Calculated properties

Crystal  Symmetry  System  Method  Remark  Result  experimental value
compositionally disordered face-centered cubic Cu0.917Ag0.083  -  -  DFT-r2SCAN  -  lattice constant a 3.629 Å; mean Ag-Ag bond length 2.698 Å; mean Ag-Cu bond length 2.623 Å; mean Cu-Cu bond length 2.556 Å  -
layered hexagonal (held flat) GaN with La on 16.7% of the cation sites  -  clamped to the wurtzite phase's (0001) plane at -3% biaxial strain, one quasi-random Ga40La8N48 cell  DFT-PBEsol  not checked against measurements  lattice constant a 3.217 Å; lattice constant c 6.251 Å  -
wurtzite AlN with Zn on 8.33% of the cation sites and Ge on 8.33% of the cation sites  -  stress-free, one quasi-random Al40Zn4Ge4N48 cell  r2SCAN+rVV10  not checked against measurements  lattice constant a 3.116 Å; lattice constant c 5.014 Å  -
h-BN-like layered hexagonal AlN (layers held flat)  -  film constrained in plane to the (0001) net of the wurtzite phase, equibiaxial strain -2%  DFT-PBEsol  not checked against measurements  lattice constant a 3.051 Å; lattice constant c 4.505 Å  -
(Mg, Hf)-codoped wurtzite AlN (12.5% and 12.5% of cation sites, respectively) with the dopants ordered into continuous columns parallel to c  -  Al36Mg6Hf6N48 supercell, cell shape and volume relaxed to zero stress  DFT-PBEsol  not checked against measurements  lattice constant a 3.215 Å; lattice constant c 4.993 Å  -
zinc blende Al0.67Sc0.33N doped with Ti on 6.25% of cation sites, charge-compensated by cation vacancies on 2.08% of cation sites  -  relaxed lattice parameters and positions (zero stress), one Al28Sc16Ti3N48 SQS, no configurational averaging  DFT (LDA)  not checked against measurements  lattice constant a 4.515 Å  -
rutile-phase TiO2 containing 2 Al in place of Ti and 1 vacant O site per 16 formula units  -  lowest arrangement found, (100) film at 0% biaxial strain, space group Cm, the ideal rutile cell's axes  DFT-PBEsol  not checked against measurements; functionals give different space groups  lattice constant a 4.580 Å; lattice constant b 4.580 Å; lattice constant c 2.933 Å; volume per formula unit 30.76 Å³; largest deviation of a cell angle from 90° 1.1 degrees  -
perovskite-type CaHfO3  -  (001) epilayer with -3% biaxial strain, sp. gr. P21/m, pseudocubic a ≤ b  DFT-PBEsol  not checked against measurements  lattice constant a 3.855 Å; lattice constant b 3.855 Å; lattice constant c 4.060 Å; volume per formula unit 60.30 Å³; mean bond angle at the anions that join octahedra 144.1 degrees; largest deviation of a cell angle from 90° 1.9 degrees  -
wurtzite AlN containing 29.2 at.% scandium relative to total cations  -  relaxed lattice parameters and positions (zero stress), one Al34Sc14N48 SQS, no configurational averaging  DFT-r2SCAN  -  lattice constant a 3.242 Å; lattice constant c 5.019 Å  -
wurtzite ZnO with Li on 8.33% of the cation sites and Sc on 8.33% of the cation sites  -  stress-free, one quasi-random Zn40Li4Sc4O48 cell  DFT (LDA)  not checked against measurements  lattice constant a 3.214 Å; lattice constant c 5.094 Å  -
Nb3Be2  P4/mbm  -  DFT-PBEsol  -  lattice constant a 6.4561 Å; lattice constant c 3.3325 Å  a = 6.49, c = 3.35 Å (D5a)
ZrCu2Cd  Fm-3m  -  DFT-r2SCAN  -  lattice constant a 6.352 Å  -
wurtzite GaN containing 8.33 at.% scandium relative to total cations  -  (0001) film, εxx = εyy = +2%, single SQS cell (Ga44Sc4N48)  DFT-PBEsol  not checked against measurements  lattice constant a 3.274 Å; lattice constant c 5.133 Å  -
wurtzite AlN containing 50 at.% scandium relative to total cations  -  (0001) film, εxx = εyy = +1%, single SQS cell (Al24Sc24N48)  r2SCAN+rVV10  not checked against measurements  lattice constant a 3.418 Å; lattice constant c 4.706 Å  -
planar-constrained hexagonal h-GaN with 33.3% of the cations replaced by Y  -  film constrained in plane to the (0001) net of the wurtzite phase, equibiaxial strain 0%, alloy modeled by one Ga32Y16N48 SQS  DFT (LDA)  not checked against measurements  lattice constant a 3.367 Å; lattice constant c 5.085 Å  -
ordered Mg0.5Cd0.5Ag  Fm-3m  -  DFT-r2SCAN  -  lattice constant a 6.641 Å  a = 6.639 Å (diffraction)